Calculated properties

## Sc3CoC4 (scandium cobalt carbide) (Immm), (001) plane strained biaxially by +2%
DFT (PBE) results
remark: doubtful: the k-mesh, or the interpolation on it, may be too coarse
mean density of states in a window of roughly ±0.2 eV centred on E_F: 0.407 states/eV per atom

## PtAg3 intermetallic (Cmmm), using the CoAg3 cell parameters
PW91 results
mean density of states in a window of roughly ±0.2 eV centred on E_F: 0.317 states/eV per atom
mean Fermi speed: 9.804 10⁵ m/s

## h-ZrRuP (P-62m)
r2SCAN meta-GGA results
mean density of states in a window of roughly ±0.2 eV centred on E_F: 0.596 states/eV per atom

## RuAg intermetallic (P-6m2)
revPBE results
mean density of states in a window of roughly ±0.2 eV centred on E_F: 1.099 states/eV per atom
electron spin polarization in an energy window around E_F: 4.59 %
maximum spin magnetic moment on a single atom: 1.078 μ_B

## rock-salt LaS (Fm-3m)
MS2 results
mean density of states in a window of roughly ±0.2 eV centred on E_F: 0.533 states/eV per atom
mean Fermi speed: 7.491 10⁵ m/s
Voigt–Reuss–Hill shear modulus: 42.02 GPa
polycrystalline Young's modulus (Hill): 108.5 GPa
C11: 210.8 GPa
C12: 24.41 GPa

## LaB6 (lanthanum boride) (Pm-3m), using the SrB6 cell parameters
TPSS results
mean density of states in a window of roughly ±0.2 eV centred on E_F: 0.131 states/eV per atom

## LiLaAu4Ge4 (lithium lanthanum gold germanide) (P4mm)
r2SCAN meta-GGA results
mean density of states in a window of roughly ±0.2 eV centred on E_F: 0.387 states/eV per atom

## TiMoN2 (titanium molybdenum nitride) (P63/mmc)
DFT (PBEsol) results
mean density of states in a window of roughly ±0.2 eV centred on E_F: 0.390 states/eV per atom

## L10 FeNi (P4/mmm)
WC results
mean density of states in a window of roughly ±0.2 eV centred on E_F: 0.643 states/eV per atom
mean Fermi speed: 4.538 10⁵ m/s
electron spin polarization in an energy window around E_F: -24.99 %
maximum spin magnetic moment on a single atom: 2.519 μ_B
expt.: FeNi (alloy, Fm-3m): ordered moment = 2.6 μB (for Fe, neutron diffuse scattering)

## Cu2NiAg (F-43m), at 10 GPa
DFT (PBE) results
mean density of states in a window of roughly ±0.2 eV centred on E_F: 0.425 states/eV per atom
mean Fermi speed: 6.090 10⁵ m/s

## Nb3TaC2N2 (I4/mmm), (001) plane strained biaxially by -1.5%
LDA (VWN) results
mean density of states in a window of roughly ±0.2 eV centred on E_F: 0.400 states/eV per atom

## Fe3NiB2 (iron nickel boride) (Fmm2), +2.25% shear, axes [001] and [100]
DFT-LDA results
mean density of states in a window of roughly ±0.2 eV centred on E_F: 0.616 states/eV per atom
electron spin polarization in an energy window around E_F: -15.57 %
maximum spin magnetic moment on a single atom: 2.178 μ_B

## CuSnO2 (P4mm), -3% uniaxial strain along [100], other dimensions held
PW91 results
mean density of states in a window of roughly ±0.2 eV centred on E_F: 0.382 states/eV per atom
mean Fermi speed: 3.733 10⁵ m/s

## MnCo3 intermetallic (Pm-3m), using the IrCo3 cell parameters
DFT-LDA results
remark: doubtful
mean density of states in a window of roughly ±0.2 eV centred on E_F: 1.451 states/eV per atom
mean Fermi speed: 2.560 10⁵ m/s
electron spin polarization in an energy window around E_F: 35.10 %
maximum spin magnetic moment on a single atom: 2.254 μ_B
expt.: unstrained Co0.75Mn0.25 (alloy, Fm-3m): ordered moment = 0.6 μB (for Co, average moment)

## SiSn (I-4m2)
DFT (PBEsol) results
mean density of states in a window of roughly ±0.2 eV centred on E_F: 0.419 states/eV per atom
mean Fermi speed: 12.28 10⁵ m/s

## Ga2PSb (R3m), (0001) plane strained biaxially by -0.5%
DFT (PBE) results
mean density of states in a window of roughly ±0.2 eV centred on E_F: 0.048 states/eV per atom
E_strained − E_unstrained: 0.590 meV/atom
average of the two in-plane principal stresses (tension taken as positive): -0.641 GPa

## CaCu2Ge2 (I4/mmm)
DFT (PBEsol) results
mean density of states in a window of roughly ±0.2 eV centred on E_F: 0.304 states/eV per atom
polarization-averaged intraband plasma energy: 6.006 eV
intraband plasma energy for polarisation parallel to the basal plane: 5.405 eV
Drude ħω_p (c-axis component): 7.056 eV
ρ × λ (directional average): 12.34 10⁻¹⁶ Ω m²
ab-plane ρ × λ: 14.71 10⁻¹⁶ Ω m²

## CoNiAl2 (Pmn21), on the lattice of CoNiSi2
BLYP results
mean density of states in a window of roughly ±0.2 eV centred on E_F: 0.675 states/eV per atom
maximum spin magnetic moment on a single atom: 0.000 μ_B

## WTaS3Te (P3m1)
DFT-LDA results
mean density of states in a window of roughly ±0.2 eV centred on E_F: 0.449 states/eV per atom

## Pd2Pt2GeSi (Pmmm)
DFT (PBEsol) results
mean density of states in a window of roughly ±0.2 eV centred on E_F: 0.304 states/eV per atom

## Cd3SSe2 (I4/mmm)
DFT (PBE) results
remark: doubtful
mean density of states in a window of roughly ±0.2 eV centred on E_F: 0.132 states/eV per atom

## alpha-Sn
rVV10 results
mean density of states in a window of roughly ±0.2 eV centred on E_F: 0.117 states/eV per atom
Voigt–Reuss–Hill shear modulus: 18.39 GPa
polycrystalline Young's modulus (Hill): 47.01 GPa
C11: 51.91 GPa
C12: 27.02 GPa
C44: 23.90 GPa
expt.: C11 = 69 GPa (gray tin, 300 K), C12 = 29.3 GPa (gray tin), C44 = 36 GPa (gray tin (α), single crystal); Sn (I41/amd): shear modulus = 18.4 GPa (cast), Young's modulus = 55 GPa (298 K)

## AgCuNiSn intermetallic (R3m), under 20 GPa
DFT (PBEsol) results
mean density of states in a window of roughly ±0.2 eV centred on E_F: 0.368 states/eV per atom

## LaTe (lanthanum telluride) (Fm-3m), using the LaSe cell parameters
DFT (PBEsol) results
mean density of states in a window of roughly ±0.2 eV centred on E_F: 0.531 states/eV per atom
mean Fermi speed: 8.156 10⁵ m/s
C11: 342.3 GPa
C12: 25.70 GPa
C44: -1.17 GPa